monoclinic Ge3S4Sn (space group Pm, No. 6); r2SCAN+rVV10; theoretical least direct gap: 1.39 eV; theoretical band gap with spin-orbit coupling: 1.20 eV [measured: Ge0.75Sn0.25S (Pnma): smallest direct gap = 1.43 eV (nanostructure, diffuse reflectance), band gap = 1.4 eV (nanostructure, diffuse reflectance)]
triclinic barium nickel uranium sulfide (BaNiUS4) (space group P-1, No. 2); DFT-HSE06; theoretical least direct gap: 1.66 eV
tetragonal tantalum tungsten oxide (Ta2WO6) (space group P42/mnm, No. 136); DFT-HSE06; theoretical least direct gap: 1.25 eV
C28H28P6 (space group P-1); r2SCAN+rVV10; theoretical least direct gap: 3.16 eV
triclinic AgBrCl6 (space group P-1, No. 2); DFT-HSE06; theoretical least direct gap: 1.55 eV; theoretical band gap with spin-orbit coupling: 1.52 eV
orthorhombic sodium calcium rhodium oxide (NaCa2RhO4) (space group Cmmm, No. 65); DFT-HSE06; theoretical least direct gap: 2.73 eV; theoretical band gap with spin-orbit coupling: 2.73 eV
monoclinic strontium europium platinum oxide (Sr2EuPtO6) (space group P21/c, No. 14); DFT-HSE06; theoretical least direct gap: 0.96 eV
monoclinic GaC4N2H4Cl3 (space group C2/c, No. 15); DFT-HSE06; theoretical least direct gap: 4.51 eV; theoretical band gap with spin-orbit coupling: 4.50 eV
CoC4N6 (space group Pnnm); DFT-r2SCAN; theoretical least direct gap: 1.37 eV
rhombohedral Nb2O11P2Sr (space group R-3m, No. 166); DFT-HSE06; theoretical least direct gap: 3.38 eV; theoretical band gap with spin-orbit coupling: 3.36 eV
cubic barium iron tantalate (space group Fm-3m, No. 225); GW (G0W0@r2SCAN); theoretical least direct gap: 3.45 eV; theoretical band gap with spin-orbit coupling: 3.38 eV; quasiparticle weight at valence top: 0.75; quasiparticle weight at conduction bottom: 0.66
tetragonal silver magnesium titanium sulfide (Ag2MgTiS4) (space group I-4, No. 82); DFT-HSE06; theoretical least direct gap: 2.77 eV; theoretical band gap with spin-orbit coupling: 2.36 eV
triclinic gold(I,III) chloride (space group P-1, No. 2); r2SCAN+rVV10; theoretical least direct gap: 1.17 eV; theoretical band gap with spin-orbit coupling: 0.80 eV
triclinic C20H8F6O6 (space group P-1, No. 2); DFT-HSE06; theoretical least direct gap: 4.82 eV; theoretical band gap with spin-orbit coupling: 4.69 eV
rhombohedral bismuth tin selenide (Bi2Sn3Se6) (space group R-3m, No. 166); DFT-HSE06; theoretical least direct gap: 0.43 eV; theoretical band gap with spin-orbit coupling: 0.05 eV; theoretical least direct gap with spin-orbit coupling: 0.20 eV
rhombohedral lithium manganese chromium oxide (LiMn2Cr3O8) (space group R3m, No. 160); DFT-HSE06; theoretical least direct gap: 2.38 eV
monoclinic barium aluminum nitride (Ba3AlN3) (space group P21/c, No. 14); DFT-HSE06; theoretical least direct gap: 2.23 eV; theoretical band gap with spin-orbit coupling: 2.14 eV
monoclinic C2O2Rb (space group C2/m, No. 12); DFT-HSE06; theoretical least direct gap: 4.32 eV; theoretical band gap with spin-orbit coupling: 4.20 eV
Na2BeTe2 (space group Ibam); DFT-HSE06; theoretical least direct gap: 3.16 eV; theoretical band gap with spin-orbit coupling: 2.71 eV; theoretical least direct gap with spin-orbit coupling: 2.89 eV
orthorhombic rubidium neptunium fluoride (RbNp2F7) (space group Cmmm, No. 65); DFT-HSE06; theoretical least direct gap: 2.79 eV
monoclinic francium fluoride (FrF5) (space group C2/c, No. 15); DFT-HSE06; theoretical least direct gap: 2.36 eV; theoretical band gap with spin-orbit coupling: 2.26 eV; theoretical least direct gap with spin-orbit coupling: 2.27 eV
K3Pu3SnSe8 (space group R-3m); DFT-HSE06; theoretical least direct gap: 0.10 eV
cubic lithium indium chromium chloride (LiIn2CrCl6) (space group Fm-3m, No. 225); DFT-HSE06; theoretical least direct gap: 2.58 eV
CaPtRhO6 (space group P-31c); DFT-HSE06; theoretical least direct gap: 0.49 eV